Calculated properties

With PBE+D3(BJ), we obtain for ordered In0.5Al0.5As0.5Sb0.5 [Pmm2] (+3.6% [001] uniaxial strain) (remark: without LO-TO splitting) a highest-frequency Γ mode without LO–TO splitting of 330 cm^-1. With DFT (PBEsol), we obtain for α-quartz GeO2 [P3221] a Hill-averaged shear modulus G_H of 25.11 GPa, a Hill-averaged Young's modulus of 61.63 GPa, a C11 of 56.78 GPa, a C12 of 20.65 GPa and a C13 of 23.52 GPa. In the lab, it shows a C11 of 64 GPa (single crystal, Brillouin scattering), a C12 of 22 GPa (single crystal, Brillouin scattering) and a C13 of 32 GPa (single crystal, Brillouin scattering). In the lab, GeO2 (amorphous, glass) shows a Young's modulus of 43.3 GPa. In the lab, GeO2 (amorphous, vitreous) shows a shear modulus of 18.1 GPa (298 K). With DFT (LDA), we obtain for arsenopyrite (AsFeS) (-3% isotropic strain within the (100) plane) a CBM effective mass of 2.19 m_0. Calculations on Pb3ZrTi2O9 [Cmmm] (at 8 GPa) with r2SCAN+rVV10 yield a CBM effective mass of 0.72 m_0. With rev-vdW-DF2, we obtain for CdO3PbZn [P4mm] an average volume per atom of 16 Å^3/atom. With mBJ, we obtain for ordered PbTi0.5Hf0.5O3 [P4/mmm] a harmonic mean of the directional hole effective masses of 0.547 m_0. With LDA+U, we obtain for CdCl2-type Cl2Ni (-3% isotropic strain within the (0001) plane) a max. atomic spin moment m_s of 1.663 μB. Experimentally, unstrained Cl2Ni (CdCl2 type, R-3m) has an ordered moment of 2.11 μB (for Ni). Calculations on BiGaGe2Te5 [P3m1] with rev-vdW-DF2 yield an average volume per atom of 29 Å^3/atom. With WC, we obtain for PbZrO3 [P4mm] a theoretical lowest direct band-gap energy E_dir of 2.530 eV. Calculations on GaInO3 [R-3] (under 8 GPa) with HSE06@PBE yield a theoretical E_gap of 3.6 eV. Experiment gives GaInO3 (β-Ga2O3 type, C2/m) at ambient pressure a band gap of 3.3 eV (approximate). With DFT (PBEsol), we obtain for KLaS6Sn2 [P4/mmm] a cell parameter a of 4.892 Å, a c-axis lattice parameter of 10.23 Å, a D_calc of 4.123 g cm⁻³ and an average nearest-neighbor distance of 2.685 Å. With DFT (LDA), we obtain for K2TaBiO6 [P4mm] (on the lattice of K2TaNbO6) (remark: doubtful) a density of states within about 0.2 eV of the Fermi energy of 0.151 states/eV per atom.